Relaxed structures from a DFT study of Rh on Si's site in HfSiO4 (I41/amd)

They can include metastable forms and reference structures, such as a clean host or a free molecule. Learned potentials proposed many of the starting structures, and made any amorphous part.

A periodic cell (Hf42O168RhSi41, charge -5), relaxed in r2SCAN with forces of up to 0.20 eV/Å left:
252
Lattice="-13.1625 0 5.9708 -6.5812 -13.1625 0 3.2906 3.2906 14.927" pbc="T T T"
O -4.486 -8.205 0.309
Si -3.303 -4.932 0.739
O -6.545 -10.269 0.998
Rh -7.023 -12.119 1.669
O -3.287 -6.161 1.797
O -3.347 -3.735 1.83
O -10.013 -12.768 1.862
Si -6.572 -4.964 2.227
Hf -3.097 -1.634 2.322
O -1.042 -0.727 2.347
O -7.799 -8.24 2.649
O -5.35 -8.217 2.645
O -5.349 -1.629 2.614
O -5.368 -4.984 3.319
O -7.799 -4.933 3.303
O -11.968 -11.488 3.36
O -1.612 -2.588 3.371
O -7.901 -11.365 3.491
Si -6.573 -8.241 3.713
Hf -9.865 -4.94 3.721
Hf -3.262 -4.855 3.721
Si -6.537 -1.652 3.719
Hf -9.808 -11.536 3.775
O -9.926 -9.425 4.149
O -3.277 -6.973 4.139
O -9.872 -2.859 4.133
O -9.863 -6.995 4.151
O -3.279 -0.472 4.195
O -3.771 -2.935 4.296
O -13.159 -9.42 4.812
O -6.54 -9.406 4.838
O -13.152 -6.983 4.798
O -6.599 -7.006 4.788
O -6.591 -2.863 4.81
O -0.13 -0.513 4.809
O -6.57 -0.436 4.81
Hf -6.587 -11.557 5.021
Hf -13.155 -11.515 5.217
Si -9.877 -8.217 5.22
Hf -13.17 -4.88 5.244
Hf -6.566 -4.947 5.202
Si -3.371 -1.701 5.249
Si -9.86 -1.635 5.208
O -17.612 -11.501 5.563
O -15.215 -11.506 5.647
O -11.081 -4.917 5.629
O -8.651 -4.924 5.631
O -2.075 -4.857 5.625
O -11.12 -11.519 5.689
O -8.67 -11.524 5.731
O -4.527 -5.03 5.672
O -15.218 -8.214 6.284
O -11.086 -8.206 6.311
O -8.663 -8.229 6.303
O -4.478 -8.197 6.309
O -2.13 -1.755 6.31
O -11.079 -1.606 6.278
O -8.656 -1.648 6.29
O -4.539 -1.556 6.387
Hf -13.161 -1.393 6.646
Si -16.463 -11.507 6.711
Si -9.893 -11.516 6.75
Hf -6.568 -8.259 6.69
Hf -13.158 -8.213 6.713
Si -9.868 -4.919 6.709
Si -3.29 -4.932 6.704
Hf -6.61 -1.637 6.727
O -13.155 -10.286 7.138
O -6.607 -6.161 7.12
O -13.128 -6.15 7.109
O -13.222 -3.722 7.104
O -6.577 -3.721 7.12
O -6.6 0.432 7.139
O 0.007 0.396 7.126
O -6.577 -10.269 7.155
O -16.453 -10.278 7.775
O -9.904 -10.291 7.828
O -9.865 -6.139 7.786
O -3.232 -6.144 7.784
O -9.87 -3.704 7.789
O -3.334 -3.724 7.797
O -9.878 0.426 7.774
O -3.31 0.44 7.843
Si -13.175 -11.509 8.215
Hf -16.461 -8.22 8.209
Hf -9.856 -8.221 8.207
Hf -3.261 -8.221 8.194
Si -13.17 -4.925 8.192
Si -6.589 -4.942 8.188
Hf -9.986 -1.618 8.218
Hf -3.305 -1.632 8.212
Si 0.006 1.633 8.161
O -14.365 -8.212 8.617
O -11.93 -8.21 8.629
O -7.792 -8.218 8.609
O -5.34 -8.209 8.617
O -12.032 -1.745 8.602
O -7.839 -1.651 8.619
O -1.234 -1.65 8.618
O -5.393 -1.648 8.648
O -14.37 -11.505 9.3
O -11.94 -11.513 9.284
O -14.349 -5.115 9.293
O -5.367 -4.951 9.261
O -11.934 -4.92 9.263
O -7.803 -4.924 9.272
O -1.206 1.634 9.271
O 1.226 1.636 9.259
O -18.48 -11.575 9.408
Si -13.399 -1.698 9.601
Hf -16.594 -11.507 9.713
Hf -9.863 -11.508 9.711
Si -13.153 -8.207 9.703
Si -6.569 -8.225 9.68
Hf -9.883 -4.921 9.693
Hf -3.284 -4.928 9.672
Si -6.626 -1.642 9.698
Si -0.006 -1.643 9.674
O -16.441 -9.409 10.114
O -9.847 -9.429 10.124
O -9.847 -7 10.111
O -3.256 -6.995 10.078
O -9.888 -2.871 10.131
O -3.301 -2.85 10.104
O -9.888 -0.444 10.105
O -3.297 -0.417 10.125
O -6.589 -9.452 10.741
O -6.595 -6.998 10.743
O -13.148 -9.433 10.774
O -13.123 -7.011 10.798
O -12.94 -2.859 10.841
O -6.608 -2.86 10.776
O -6.601 -0.43 10.782
O 0.001 -0.428 10.757
Hf -13.181 -11.509 11.166
Si -16.435 -8.191 11.184
Si -9.854 -8.212 11.199
Si -3.26 -8.215 11.163
Hf -13.147 -4.876 11.177
Hf -6.585 -4.935 11.172
Si -9.883 -1.641 11.194
Si -3.296 -1.637 11.19
Hf 0.017 1.652 11.164
O -15.2 -11.518 11.64
O -11.077 -4.974 11.608
O -8.657 -4.914 11.592
O -4.503 -4.896 11.557
O -2.065 -4.881 11.556
O -4.501 1.657 11.602
O -2.064 1.651 11.606
O 2.098 1.655 11.561
O -17.654 -11.51 11.681
O -4.516 -8.223 12.159
O -15.212 -8.209 12.264
O -11.067 -8.215 12.267
O -8.64 -8.212 12.281
O -11.058 -1.598 12.312
O -8.65 -1.645 12.264
O -4.518 -1.637 12.257
O -2.071 -1.635 12.253
Si -3.283 -4.873 12.636
Hf -13.17 -1.638 12.606
Hf -13.12 -8.212 12.681
Hf -6.56 -8.214 12.679
Si -9.861 -4.943 12.683
Hf -6.583 -1.634 12.681
Hf 0.001 -1.636 12.666
Si -3.285 1.648 12.686
Si -9.841 1.65 12.698
O -6.632 -6.1 13.031
O -13.128 -10.291 13.097
O -6.534 -10.317 13.074
O -13.154 -6.144 13.097
O -13.149 -3.713 13.112
O -6.574 -3.697 13.095
O -6.558 0.433 13.099
O 0.014 0.424 13.057
O -3.258 -6.095 13.663
O -3.292 -3.661 13.701
O -3.302 0.421 13.748
O -16.406 -10.291 13.774
O -9.858 -10.294 13.758
O -9.833 -6.153 13.769
O -9.87 -3.72 13.757
O -9.821 0.439 13.791
Hf -9.748 -8.238 14.212
Hf -3.291 -8.169 14.206
Si -13.148 -4.931 14.171
Si -6.581 -4.93 14.159
Hf -3.291 -1.652 14.192
Hf -9.883 -1.633 14.176
Si 0.002 1.627 14.163
Si -6.545 1.653 14.172
O -5.4 -8.014 14.368
O -7.702 -8.282 14.629
O -14.336 -8.219 14.579
O -11.894 -8.209 14.583
O -11.934 -1.654 14.599
O -7.799 -1.648 14.59
O -5.371 -1.637 14.585
O -1.215 -1.637 14.568
O -14.365 -4.925 15.245
O -7.796 -4.926 15.242
O -5.366 -4.94 15.227
O -7.765 1.65 15.246
O -1.243 1.613 15.179
O 1.213 1.569 15.236
O -11.929 -4.936 15.252
O -5.333 1.643 15.256
Hf -3.276 -5.067 15.638
Si -6.316 -8.291 15.717
Si -13.112 -8.218 15.655
Hf -9.851 -4.937 15.673
Si -6.58 -1.656 15.669
Hf -3.226 1.646 15.69
Hf -9.856 1.658 15.653
O -16.413 -9.43 16.046
O -9.862 -9.432 16.09
O -9.836 -7.004 16.092
O -9.864 -2.861 16.082
O -3.297 -2.866 16.059
O -9.861 -0.427 16.085
O -3.282 -0.436 16.089
O -13.118 -9.442 16.724
O -13.128 -6.993 16.725
O -6.547 -7.01 16.737
O -13.159 -2.857 16.734
O -6.577 -2.872 16.745
O -6.576 -0.432 16.741
Hf -13.152 -4.928 17.149
Hf -6.547 1.654 17.145
Si -9.847 -8.222 17.178
Hf -6.553 -4.995 17.153
Si -9.866 -1.643 17.163
O -8.631 1.655 17.538
O -11.073 -4.924 17.573
O -8.648 -4.922 17.569
O -4.488 1.636 17.584
O -15.177 -8.217 18.156
O -11.093 -8.215 18.23
O -11.089 -1.644 18.23
O -8.644 -1.644 18.232
Si -9.849 1.656 18.618
Hf -13.16 -8.22 18.654
Si -9.857 -4.915 18.657
O -13.143 -6.129 19.042
O -6.553 2.859 19.04
O -13.15 -3.711 19.052
O -9.854 0.433 19.67
O -9.845 2.899 19.656
Si -13.147 -4.925 20.138
O -11.962 -1.641 20.547

A periodic cell (Hf42O168RhSi41, charge -4, atomic moments summing to 1 μB), relaxed in r2SCAN:
252
Lattice="-13.1625 0 5.9708 -6.5812 -13.1625 0 3.2906 3.2906 14.927" pbc="T T T"
O -4.465 -8.25 0.309
Si -3.287 -4.974 0.766
O -6.742 -10.194 0.99
O -6.453 -12.764 1.085
O -9.877 -12.751 1.837
O -3.286 -3.732 1.826
O -3.325 -6.169 1.865
Si -6.585 -4.935 2.241
Hf -3.267 -1.65 2.252
Rh -5.969 -11.231 2.748
O -7.822 -8.191 2.679
O -5.374 -8.182 2.65
O -5.36 -1.655 2.651
O -1.213 -1.63 2.673
O -11.939 -11.503 3.328
O -7.804 -4.932 3.321
O -5.376 -4.926 3.331
O -7.831 -11.592 3.501
Si -6.583 -8.218 3.727
Hf -3.29 -4.99 3.715
Hf -9.874 -4.938 3.74
Si -6.569 -1.648 3.736
Hf -9.772 -11.534 3.776
O -9.861 -2.869 4.147
O -9.884 -9.434 4.168
O -9.888 -7.001 4.164
O -3.279 -6.997 4.204
O -3.287 -2.894 4.157
O -3.306 -0.464 4.161
O -13.222 -9.42 4.822
O -13.058 -6.974 4.783
O -6.582 -6.994 4.817
O -6.578 -2.867 4.81
O -6.549 -0.442 4.82
O -6.595 -9.398 4.857
O 0 -0.486 4.892
Hf -13.191 -11.52 5.218
Hf -6.661 -11.544 5.206
Si -9.896 -8.22 5.244
Hf -6.576 -4.938 5.226
Si -3.296 -1.677 5.233
Si -9.863 -1.642 5.219
Hf -13.158 -4.918 5.257
O -15.225 -11.726 5.568
O -17.575 -11.394 5.64
O -11.072 -4.909 5.64
O -8.646 -4.933 5.648
O -11.121 -11.554 5.657
O -4.511 -4.939 5.653
O -2.062 -4.938 5.658
O -8.704 -11.516 5.75
O -15.166 -7.755 6.163
O -11.107 -8.216 6.329
O -8.677 -8.215 6.327
O -4.495 -8.246 6.323
O -8.635 -1.651 6.282
O -4.509 -1.67 6.322
O -2.089 -1.663 6.327
O -11.06 -1.639 6.312
Hf -13.239 -8.24 6.72
Hf -6.584 -8.238 6.716
Si -9.864 -4.908 6.728
Si -3.288 -4.942 6.719
Hf -6.587 -1.63 6.722
Hf -13.149 -1.512 6.713
Si -9.947 -11.52 6.763
Si -16.379 -11.304 6.809
O -12.992 -10.312 7.136
O -15.521 -9.913 7.101
O -6.583 -6.152 7.138
O -13.112 -6.146 7.133
O -13.157 -3.713 7.135
O -6.581 -3.715 7.136
O -6.595 -10.279 7.182
O -6.597 0.418 7.168
O -0.011 0.4 7.199
O -9.929 -10.301 7.846
O -3.29 -6.156 7.804
O -9.873 -6.131 7.807
O -9.853 -3.695 7.806
O -3.292 -3.728 7.805
O -3.346 0.424 7.843
O -9.72 0.483 7.8
O -17.362 -10.556 8.116
Hf -16.461 -8.43 8.142
Si -13.178 -11.502 8.224
Si -6.601 -11.513 8.225
Hf -9.894 -8.219 8.216
Hf -3.288 -8.231 8.235
Si -13.151 -4.926 8.206
Si -6.582 -4.933 8.21
Hf -9.872 -1.557 8.188
Hf -3.298 -1.646 8.222
O -14.371 -8.168 8.624
O -7.809 -8.214 8.639
O -5.364 -8.213 8.642
O -7.801 -1.657 8.627
O -5.367 -1.65 8.641
O -1.226 -1.648 8.637
O -11.937 -8.208 8.661
O -11.919 -1.646 8.652
O -14.387 -11.458 9.316
O -11.967 -11.537 9.329
O -14.366 -4.948 9.295
O -11.941 -4.931 9.301
O -7.792 -4.932 9.297
O -5.363 -4.934 9.284
O -1.237 1.648 9.312
O 1.2 1.655 9.309
Hf -9.899 -11.511 9.728
Si -13.171 -8.204 9.71
Si -6.588 -8.22 9.711
Hf -9.873 -4.921 9.699
Hf -3.284 -4.942 9.7
Si -13.15 -1.631 9.708
Si -6.592 -1.643 9.708
Si -0.003 -1.636 9.704
Hf -16.604 -11.565 9.764
O -16.396 -9.457 10.138
O -9.869 -9.436 10.144
O -9.865 -6.999 10.132
O -3.277 -7.01 10.131
O -9.856 -2.885 10.141
O -3.291 -2.853 10.117
O -9.88 -0.461 10.135
O -3.297 -0.425 10.134
O -13.168 -9.42 10.798
O -6.595 -9.44 10.785
O -13.162 -7.001 10.806
O -6.587 -6.998 10.784
O -13.162 -2.877 10.772
O -6.589 -2.859 10.786
O -6.601 -0.43 10.791
O -0.005 -0.421 10.783
Hf -13.207 -11.501 11.184
Si -16.438 -8.233 11.205
Si -9.86 -8.214 11.213
Si -3.27 -8.222 11.24
Hf -13.164 -4.927 11.193
Hf -6.579 -4.936 11.197
Si -9.873 -1.673 11.21
Si -3.295 -1.642 11.205
Hf -0.011 1.655 11.202
O -17.699 -11.539 11.644
O -11.088 -4.934 11.621
O -8.652 -4.937 11.619
O -4.508 -4.895 11.582
O -2.074 -4.91 11.561
O -2.09 1.642 11.625
O 2.065 1.633 11.601
O -4.526 1.65 11.627
O -15.241 -11.535 11.667
O -15.231 -8.234 12.308
O -11.08 -8.217 12.287
O -8.646 -8.216 12.294
O -4.528 -8.22 12.25
O -11.082 -1.671 12.297
O -8.656 -1.645 12.291
O -4.517 -1.641 12.274
O -2.076 -1.623 12.276
Hf -13.159 -8.221 12.704
Hf -6.539 -8.226 12.714
Si -9.87 -4.935 12.694
Si -3.28 -4.908 12.654
Hf -13.167 -1.638 12.693
Hf -6.582 -1.636 12.694
Hf -0.002 -1.64 12.692
Si -9.894 1.638 12.71
Si -3.308 1.644 12.701
O -13.161 -10.293 13.113
O -6.599 -10.309 13.098
O -13.148 -6.15 13.114
O -6.572 -6.137 13.102
O -13.154 -3.717 13.105
O -6.594 -3.709 13.097
O -6.581 0.428 13.112
O -0.005 0.434 13.103
O -3.267 -6.132 13.676
O -3.281 -3.685 13.724
O -16.471 -10.306 13.793
O -9.877 -10.297 13.774
O -9.872 -6.15 13.772
O -9.866 -3.719 13.774
O -9.893 0.423 13.794
O -3.303 0.428 13.778
Hf -9.854 -8.223 14.195
Si -13.151 -4.931 14.183
Si -6.583 -4.922 14.184
Hf -3.286 -1.655 14.203
Hf -9.877 -1.645 14.195
Si -6.583 1.648 14.185
Si -0.002 1.646 14.19
Hf -3.235 -8.209 14.375
O -5.39 -8.269 14.57
O -14.37 -8.219 14.61
O -11.939 -8.22 14.604
O -7.797 -8.216 14.625
O -11.944 -1.65 14.606
O -7.8 -1.642 14.605
O -5.373 -1.641 14.595
O -1.212 -1.649 14.601
O -14.374 -4.93 15.247
O -11.934 -4.925 15.261
O -7.806 -4.936 15.253
O -5.378 -4.88 15.257
O -7.804 1.644 15.257
O -5.365 1.647 15.262
O -1.227 1.64 15.257
O 1.207 1.65 15.267
Hf -3.281 -5.004 15.627
Si -13.152 -8.218 15.695
Si -6.555 -8.236 15.697
Hf -9.861 -4.936 15.686
Si -6.581 -1.647 15.684
Hf -9.885 1.652 15.688
Hf -3.286 1.652 15.684
O -16.441 -9.436 16.105
O -9.858 -9.437 16.088
O -9.869 -7.005 16.085
O -9.855 -2.856 16.091
O -3.301 -2.832 16.07
O -9.885 -0.432 16.095
O -3.294 -0.41 16.102
O -13.15 -9.452 16.743
O -13.158 -2.855 16.739
O -13.151 -6.99 16.752
O -6.552 -7.006 16.758
O -6.594 -2.86 16.763
O -6.574 -0.423 16.751
Si -9.849 -8.22 17.176
Hf -6.557 -4.956 17.177
Hf -13.154 -4.932 17.172
Si -9.868 -1.643 17.18
Hf -6.588 1.658 17.171
O -8.647 -4.965 17.574
O -11.07 -4.884 17.576
O -8.667 1.621 17.558
O -4.501 1.656 17.586
O -11.085 -8.222 18.22
O -11.092 -1.658 18.247
O -8.643 -1.624 18.241
O -15.199 -8.228 18.252
Hf -13.15 -8.222 18.736
Si -9.856 -4.914 18.665
Si -9.876 1.635 18.655
O -13.263 -3.695 19.006
O -6.619 2.831 19.036
O -13.055 -6.101 19.071
O -9.868 0.412 19.714
O -9.878 2.861 19.694
Si -13.11 -4.865 20.14
O -11.954 -1.639 20.563

A periodic cell (Hf16O64RhSi15, charge +3), relaxed in HSE06 with forces of up to 0.23 eV/Å left:
96
Lattice="6.5812 -6.5812 5.9708 6.5812 6.5812 5.9708 -6.5812 -6.5812 5.9708" pbc="T T T"
O -1.198 -1.553 2.656
O 1.201 -1.556 2.658
O 1.395 1.281 3.284
Si 0.001 -1.641 3.751
Hf 3.453 1.655 3.758
O 3.27 -2.848 4.148
O 3.299 -0.414 4.162
O -0.001 -2.878 4.788
O 0 -0.447 4.863
Hf 0.001 -4.946 5.202
Si 3.282 -1.639 5.231
O -2.074 -4.926 5.641
O 2.074 -4.923 5.641
O 2.075 1.655 5.645
O -4.522 -4.939 5.663
O 4.521 -4.949 5.662
O 4.516 1.667 5.658
O 2.072 -1.648 6.315
O 4.504 -1.628 6.291
Si -3.284 -4.94 6.72
Si 3.284 -4.941 6.72
Hf 6.581 -1.485 6.692
Si 3.291 1.656 6.73
Hf 6.581 4.91 6.719
Hf 0.001 -1.669 6.76
O 0.002 -6.117 7.126
O 6.59 -6.028 7.094
O 0 -3.716 7.105
O 6.565 -3.657 7.051
O 6.584 0.511 7.115
O 6.582 2.902 7.184
O -3.208 -6.157 7.787
O 3.199 -6.157 7.788
O -3.338 -3.743 7.822
O 3.343 -3.743 7.821
O 3.276 0.444 7.802
O 3.32 2.863 7.807
Hf -3.285 -8.23 8.219
Hf 3.287 -8.23 8.218
Si 0.002 -4.899 8.188
Hf 3.286 -1.631 8.208
Si 6.582 1.671 8.238
Rh 6.584 -4.782 8.413
O -1.21 -1.651 8.647
O 1.21 -1.652 8.647
O 5.367 -1.591 8.56
O 7.794 -1.604 8.559
O -1.207 -8.187 8.661
O 1.208 -8.188 8.661
O 5.189 -5.313 9.242
O -1.174 -4.893 9.293
O 1.177 -4.889 9.294
O 5.38 1.605 9.314
O 7.784 1.606 9.314
Si 6.58 -1.775 9.606
Si 0 -8.178 9.741
Hf 3.132 -4.925 9.727
Si 0 -1.618 9.723
Hf 3.302 1.646 9.711
Hf 9.861 1.644 9.712
O 3.314 -9.427 10.118
O 3.283 -6.995 10.132
O 6.574 -3.365 10.085
O 3.312 -2.861 10.125
O 9.854 -2.864 10.126
O 3.304 -0.432 10.133
O 9.854 -0.434 10.131
O 0.001 -9.384 10.813
O 0.002 -6.941 10.781
O -0.001 -2.827 10.813
O 6.583 -0.733 10.837
O 0.001 -0.402 10.801
Hf 0 -11.474 11.105
Si 3.3 -8.219 11.202
Hf 0.002 -4.878 11.228
Si 3.311 -1.647 11.209
Si 9.852 -1.648 11.208
Hf 6.583 -5.052 11.384
O 2.068 -4.913 11.628
O 4.508 -4.928 11.613
O 2.079 -8.209 12.263
O 4.51 -8.229 12.287
O 4.533 -1.709 12.284
O 8.63 -1.712 12.284
O 2.088 -1.624 12.286
O 11.075 -1.62 12.285
Si 3.293 -4.926 12.7
Hf 6.582 -1.566 12.808
O 6.581 -3.697 13.05
O 6.581 -6.135 13.181
O 3.306 -6.138 13.772
O 3.264 -3.718 13.777
Hf 3.296 -8.213 14.181
Si 6.582 -4.871 14.196
O 5.367 -4.856 15.254
O 7.796 -4.856 15.254

A periodic cell (Hf16O64RhSi15, charge +3, net moment 2 μB), relaxed in HSE06 with forces of up to 0.12 eV/Å left:
96
Lattice="6.5812 -6.5812 5.9708 6.5812 6.5812 5.9708 -6.5812 -6.5812 5.9708" pbc="T T T"
O -1.199 -1.582 2.657
O 1.2 -1.584 2.657
O 1.333 1.186 3.316
Si 0.001 -1.661 3.749
Hf 3.434 1.659 3.755
O 3.27 -2.847 4.147
O 3.295 -0.412 4.162
O 0 -2.89 4.798
O 0.001 -0.471 4.87
Hf 0 -4.949 5.212
Si 3.283 -1.637 5.23
O -2.08 -4.93 5.65
O 2.08 -4.929 5.649
O 2.074 1.662 5.635
O -4.533 -4.922 5.66
O 4.533 -4.925 5.66
O 4.512 1.671 5.653
O 2.075 -1.653 6.318
O 4.506 -1.622 6.289
Si -3.298 -4.933 6.72
Si 3.298 -4.933 6.719
Hf 6.582 -1.456 6.687
Si 3.288 1.66 6.726
Hf 6.582 4.909 6.724
Hf 0 -1.681 6.758
O 0.001 -6.12 7.131
O 6.584 -6.029 7.079
O 0 -3.722 7.111
O 6.574 -3.615 7.113
O 6.583 0.524 7.112
O 6.581 2.902 7.178
O -3.244 -6.147 7.797
O 3.242 -6.146 7.797
O -3.365 -3.74 7.827
O 3.368 -3.74 7.827
O 3.272 0.448 7.798
O 3.311 2.865 7.805
Hf -3.292 -8.229 8.221
Hf 3.293 -8.229 8.221
Si 0.001 -4.903 8.196
Hf 3.285 -1.625 8.207
Si 6.582 1.681 8.241
Rh 6.581 -4.767 8.395
O -1.21 -1.654 8.645
O 1.211 -1.655 8.645
O 5.366 -1.571 8.555
O 7.796 -1.575 8.555
O -1.208 -8.194 8.665
O 1.209 -8.195 8.665
O 5.249 -5.4 9.284
O -1.184 -4.894 9.292
O 1.185 -4.891 9.292
O 5.379 1.609 9.317
O 7.784 1.61 9.317
Si 6.581 -1.763 9.597
Si 0.001 -8.185 9.744
Hf 3.148 -4.922 9.725
Si 0 -1.619 9.719
Hf 3.303 1.651 9.71
Hf 9.86 1.65 9.71
O 6.578 -3.365 10.047
O 3.313 -9.427 10.117
O 3.287 -6.993 10.132
O 3.325 -2.857 10.125
O 9.84 -2.858 10.126
O 3.3 -0.426 10.132
O 9.862 -0.427 10.131
O 0 -9.387 10.823
O 0.001 -6.94 10.778
O 0 -2.824 10.811
O 6.582 -0.741 10.841
O 0.001 -0.398 10.791
Hf 0 -11.48 11.089
Si 3.3 -8.218 11.2
Hf 0 -4.871 11.222
Si 3.312 -1.641 11.209
Si 9.852 -1.642 11.209
Hf 6.582 -5.068 11.37
O 2.07 -4.909 11.623
O 4.509 -4.921 11.604
O 2.076 -8.204 12.26
O 4.507 -8.234 12.288
O 4.53 -1.697 12.29
O 8.633 -1.698 12.29
O 2.086 -1.622 12.283
O 11.077 -1.62 12.283
Si 3.294 -4.922 12.696
Hf 6.582 -1.567 12.816
O 6.582 -3.702 13.036
O 6.582 -6.139 13.171
O 3.309 -6.133 13.768
O 3.272 -3.717 13.776
Hf 3.297 -8.207 14.178
Si 6.582 -4.873 14.184
O 5.37 -4.86 15.247
O 7.794 -4.86 15.247

A periodic cell (Hf16O64RhSi15, charge +1), relaxed in HSE06 with forces of up to 0.27 eV/Å left:
96
Lattice="6.5812 -6.5812 5.9708 6.5812 6.5812 5.9708 -6.5812 -6.5812 5.9708" pbc="T T T"
O -1.203 -1.612 2.647
O 1.204 -1.611 2.646
Si 0 -1.633 3.736
Hf 3.374 1.645 3.754
O 3.289 -2.853 4.146
O 3.305 -0.427 4.153
O 0 -2.856 4.798
O -0.001 -0.429 4.825
Hf 0.002 -4.936 5.227
Si 3.294 -1.643 5.224
O -4.51 -4.937 5.627
O -2.081 -4.936 5.65
O 4.51 -4.936 5.627
O 2.081 -4.936 5.651
O 2.096 1.645 5.676
O 4.522 1.645 5.652
O 2.084 -1.647 6.303
O 4.51 -1.633 6.297
Si -3.303 -4.937 6.713
Si 3.304 -4.937 6.714
Hf 0.002 -1.66 6.708
Hf 6.58 -1.563 6.695
Si 3.311 1.645 6.738
Hf 6.58 4.857 6.696
O 6.582 -3.668 6.949
O 6.58 -6.201 6.95
O 0 -6.147 7.122
O 0 -3.726 7.121
O 6.582 0.449 7.141
O 6.582 2.843 7.142
O -3.322 -6.14 7.802
O 3.324 -6.141 7.802
O -3.326 -3.734 7.803
O 3.326 -3.733 7.803
O 3.315 0.431 7.808
O 3.315 2.858 7.808
Hf -3.292 -8.224 8.213
Hf 3.293 -8.224 8.208
Si 0.001 -4.936 8.189
Rh 6.582 -4.933 8.21
Hf 3.293 -1.649 8.207
Si 6.582 1.646 8.231
O -1.212 -8.204 8.612
O 1.213 -8.203 8.613
O -1.213 -1.67 8.613
O 1.214 -1.669 8.614
O 5.378 -1.679 8.617
O 7.785 -1.678 8.616
O -1.197 -4.935 9.277
O 1.198 -4.936 9.278
O 5.372 1.645 9.3
O 7.791 1.645 9.299
O 5.315 -4.941 9.47
O 7.849 -4.943 9.47
Si 0 -8.206 9.683
Hf 3.21 -4.937 9.72
Si 0 -1.666 9.683
Si 6.582 -1.659 9.706
Hf 3.303 1.645 9.712
Hf 9.86 1.645 9.717
O 3.292 -9.433 10.117
O 3.278 -7.009 10.123
O 3.278 -2.863 10.123
O 9.885 -2.865 10.123
O 3.293 -0.439 10.117
O 9.871 -0.439 10.117
O 0.001 -9.422 10.744
O 0.001 -0.45 10.744
O 0.001 -6.995 10.769
O 0.001 -2.877 10.77
O 6.582 -2.866 10.792
O 6.581 -0.437 10.77
Hf -0.001 -11.517 11.087
Si 3.288 -8.224 11.196
Hf -0.001 -4.936 11.193
Si 3.288 -1.649 11.196
Si 9.875 -1.649 11.195
Hf 6.582 -4.937 11.303
O 2.06 -4.936 11.622
O 4.486 -4.936 11.646
O 2.073 -8.213 12.269
O 4.497 -8.229 12.275
O 2.073 -1.659 12.269
O 11.09 -1.659 12.268
O 4.498 -1.646 12.274
O 8.665 -1.645 12.273
Si 3.27 -4.937 12.708
Hf 6.583 -1.632 12.679
O 6.581 -6.153 13.12
O 6.581 -3.719 13.119
O 3.267 -6.149 13.779
O 3.267 -3.724 13.779
Hf 3.289 -8.23 14.183
Si 6.582 -4.936 14.18
O 5.365 -4.936 15.241
O 7.798 -4.936 15.242

A periodic cell (Hf16O64RhSi15, net moment 1 μB), relaxed in HSE06 with forces of up to 0.30 eV/Å left:
96
Lattice="6.5812 -6.5812 5.9708 6.5812 6.5812 5.9708 -6.5812 -6.5812 5.9708" pbc="T T T"
O -1.207 -1.595 2.644
O 1.199 -1.597 2.644
Si -0.004 -1.626 3.731
Hf 3.316 1.645 3.772
O 3.281 -2.85 4.144
O 3.299 -0.429 4.154
O -0.006 -2.861 4.786
O -0.006 -0.45 4.848
Hf -0.002 -4.937 5.225
Si 3.289 -1.644 5.223
O -4.491 -4.936 5.599
O 4.485 -4.937 5.604
O -2.081 -4.936 5.66
O 2.072 -4.937 5.662
O 2.097 1.645 5.726
O 4.519 1.644 5.654
O 2.083 -1.652 6.302
O 4.503 -1.634 6.292
Si -3.315 -4.937 6.715
Si 3.306 -4.937 6.716
Hf -0.002 -1.661 6.704
Hf 6.575 -1.614 6.675
Hf 6.575 4.906 6.675
Si 3.324 1.644 6.755
O 6.583 -6.181 6.863
O 6.581 -3.688 6.86
O -0.005 -6.145 7.118
O -0.005 -3.729 7.117
O 6.577 0.438 7.144
O 6.577 2.853 7.144
O -3.344 -6.14 7.802
O 3.335 -6.141 7.803
O -3.346 -3.734 7.803
O 3.336 -3.733 7.803
O 3.334 0.426 7.819
O 3.334 2.862 7.819
Hf -3.302 -8.219 8.211
Hf 3.294 -8.219 8.204
Si -0.005 -4.937 8.195
Rh 6.572 -4.932 8.209
Hf 3.294 -1.655 8.207
Si 6.577 1.645 8.223
O -1.221 -8.18 8.598
O 1.213 -8.179 8.599
O -1.222 -1.694 8.599
O 1.213 -1.694 8.6
O 5.373 -1.696 8.615
O 7.78 -1.695 8.613
O -1.214 -4.937 9.272
O 1.203 -4.937 9.274
O 5.37 1.645 9.302
O 7.784 1.645 9.3
O 5.328 -4.941 9.558
O 7.822 -4.943 9.555
Si -0.005 -8.188 9.664
Hf 3.254 -4.936 9.739
Si -0.005 -1.685 9.664
Si 6.577 -1.667 9.701
Hf 3.3 1.644 9.714
Hf 9.854 1.644 9.721
O 3.293 -9.43 10.114
O 3.274 -7.011 10.125
O 3.274 -2.862 10.125
O 9.879 -2.864 10.125
O 3.293 -0.444 10.115
O 9.862 -0.442 10.115
O -0.004 -9.416 10.692
O -0.004 -0.457 10.692
O -0.004 -6.993 10.764
O -0.004 -2.879 10.765
O 6.577 -2.845 10.815
O 6.576 -0.432 10.757
Hf -0.005 -11.518 11.093
Si 3.284 -8.225 11.195
Hf -0.007 -4.935 11.193
Si 3.284 -1.649 11.195
Si 9.87 -1.649 11.194
Hf 6.578 -4.937 11.296
O 2.052 -4.937 11.624
O 4.473 -4.937 11.697
O 2.07 -8.215 12.264
O 4.489 -8.234 12.275
O 2.07 -1.659 12.265
O 11.085 -1.658 12.263
O 4.49 -1.641 12.274
O 8.664 -1.64 12.273
Si 3.247 -4.937 12.725
Hf 6.579 -1.632 12.671
O 6.576 -6.164 13.131
O 6.576 -3.71 13.131
O 3.237 -6.154 13.79
O 3.238 -3.721 13.791
Hf 3.279 -8.236 14.184
Si 6.577 -4.937 14.179
O 5.35 -4.936 15.227
O 7.803 -4.936 15.228
